First-principles data

compound  space group  functional  formation energy from the elements [eV per atom]  expt.
L12-ordered CoPt3  -  PBE+D3  -0.05  -
europium phosphate (EuPO4)  P2_1/c, no. 14  r2SCAN+D4  -3.02  formation enthalpy = -1870 kJ/mol (powder, 298 K, oxide melt solution calorimetry)